First-principles data

Hf4PtAu7Al4 (Imm2), close pair; r2SCAN-L (remark: doubtful: it includes the strain energy of another functional's geometry); interaction energy of the pair (negative for attraction) 0.143 eV
TaZrC₂ (P3m1, trigonal), neutral missing C atom (site 3 of 6), 36 atoms/cell; DFT-PBEsol; density of states within about 0.4 eV of the Fermi level 0.236 states/eV per atom
InNi₄Y (F4̄3m, cubic), neutral missing In atom, 24 atoms/cell; MGGAC; density of states within about 0.4 eV of the Fermi level 0.775 states/eV per atom
(100)-oriented SnCuAg surface (I4/mmm, tetragonal), 8.2 Å thick film; DFT-HSE06; calculated band gap 0.00 eV
Sr2Au2Sb (Immm); MS0; density of states within about 0.4 eV of the Fermi level 0.430 states/eV per atom
Zn₂MgSrGe₂, thin film exposing the (112̄0) face, ca. 9 Å thick, in the ordered crystal's own setting, outermost Zn sites occupied by In; DFT-PBEsol; work function 3.92 eV
SnKCsF₆ (P3m1, trigonal); DFT-PBEsol; shear modulus (Hill average) 7.71 GPa; Young's modulus (Hill average) 20.86 GPa; highest zone-centre vibration of the computed cell 540.7 cm⁻¹; Poisson's ratio (Hill average) 0.353; longitudinal speed of sound in a polycrystal 2.822 km/s
D019 SnFe₃, Mg substituting for Fe, 1 out of 18; GAM; density of states within about 0.4 eV of the Fermi level 0.759 states/eV per atom; spin polarisation near the Fermi level -58.29 %; net spin moment of the cell 45.83 μB; largest spin moment on one atom 2.778 μB
InSc₃Y₂N₆ (Pmm2, orthorhombic), neutral missing Sc atom (site 1 of 3), 24-atom cell, μi = μi(pure element); DFT-PBEsol (remark: doubtful); formation energy 9.57 eV
AlAg₁₂Mg₃ (P4/mmm, tetragonal); rMS-RPBEl; density of states within about 0.4 eV of the Fermi level 0.296 states/eV per atom
PdBaI₄O₁₂ (P1, triclinic), Sn substituting for I (site 3 of 4), 25% Sn doping; HLE17; calculated widest gap near the Fermi level 1.381 eV; calculated gap between filled and empty levels 0.518 eV [observed: undoped PdBaI4O12 (P1): band gap = 1.97 eV (UV-vis diffuse reflectance)]
ZnYPS, isolated sheet; DFT (LDA); electron affinity 5.37 eV
Pd₃Pt₅ (P4/mmm, tetragonal), neutral missing Pt atom (site 2 of 3), 32-atom supercell, Pt-rich conditions; DFT-PBEsol; formation energy 1.00 eV
NbMoSn4 (I4/mcm); LAK; formation energy 0.15 eV/atom
Cu₄Ag₂O₇F (C2, monoclinic), dopants on mutually distant sites; r2SCAN+rVV10; density of states within about 0.4 eV of the Fermi level 0.442 states/eV per atom; interaction energy of the pair (negative for attraction) -0.148 eV
Zr₂S₃ (C2/m, monoclinic); TM; density of states within about 0.4 eV of the Fermi level 0.424 states/eV per atom
WMo3S4Se4 (Pmm2), Te substituting for Se (next to 3 Mo), 1 in 8; GFN1-xTB (tight binding) (remark: doubtful: it relaxed to a cell whose proportions differ from the given one's by over 8%); calculated widest gap near the Fermi level 1.074 eV; calculated gap between filled and empty levels 1.074 eV
Ge₅Si₄C (Cm, monoclinic); DFT-HSE06; density of states within about 0.4 eV of the Fermi level 0.038 states/eV per atom
Zn₂ZrSc (Fm3̄m, cubic), neutral Zn antisite on the Sc site, 32 atoms/cell; HSE12s; density of states within about 0.4 eV of the Fermi level 0.591 states/eV per atom
Bi₃ScO₆ (P2₁/c, monoclinic); DFT-PBEsol; bulk modulus 129 GPa
LiCu8 (C2/m); OFR2; density of states within about 0.4 eV of the Fermi level 0.296 states/eV per atom
Ag₅ZrSc₄ (P4/mmm, tetragonal); SCAN+rVV10 (remark: doubtful: it includes the strain energy of another functional's geometry); formation energy -0.30 eV/atom
Ti₃HfN (Pmn2₁, orthorhombic), neutral missing Ti atom (13-fold site), 30 atoms/cell; HISS; density of states within about 0.4 eV of the Fermi level 0.469 states/eV per atom
MgRbSbBr₆ (P312, trigonal), Cl substituting for Br, 2.78% Cl doping; DFT (LDA); calculated widest gap near the Fermi level 2.967 eV; calculated gap between filled and empty levels 2.967 eV
(0001)-oriented PtRu₆ surface (R3̄m, rhombohedral), 15.4 Å thick film; SCAN+rVV10; density of states within about 0.2 eV of the Fermi level 1.060 states/eV per atom
(110)-oriented Sc₃BC₃ surface (P4/mmm, tetragonal), 4.7 Å thick film; DFT-r2SCAN; mean distance to the nearest neighbour 1.859 Å; distance between the film's outermost nuclei 2.486 Å; shortest distance between two atoms 1.463 Å
NiCo₃La₂Si₄ (P4̄m2, tetragonal), neutral Ni antisite on the Co site (site 1 of 3), 30 atoms/cell; HSE03; density of states within about 0.4 eV of the Fermi level 0.428 states/eV per atom; spin polarisation near the Fermi level 3.45 %; net spin moment of the cell 12.22 μB; largest spin moment on one atom 1.644 μB
Zn₂RhTa (Cmm2, orthorhombic); PET-MAD-S 1.6 (machine-learned potential) (remark: doubtful: it relaxed to a cell whose proportions differ from the given one's by over 8%); elastic constant C44 95.66 GPa; Poisson's ratio (Hill average) 0.305; longitudinal speed of sound in a polycrystal 4.325 km/s; transverse speed of sound in a polycrystal 2.292 km/s; elastic Debye temperature 310.7 K
CsLiMgS2 (I-4m2), (100) surface, 4.2 Å film; HSEsol; calculated smallest direct gap 3.840 eV
(010)-oriented Al₅Ti surface (C2/m, monoclinic), 8.5 Å thick film; DFT-r2SCAN; work function 3.94 eV
VCaB₄ (P6/mmm, hexagonal), Nb substituting for vanadium, 1 out of 4; TPSS (remark: doubtful: it includes the strain energy of another functional's geometry); substitution energy -0.21 eV
Pd₇Mo (I4/mmm, tetragonal); DFT-PBEsol; bulk modulus 218 GPa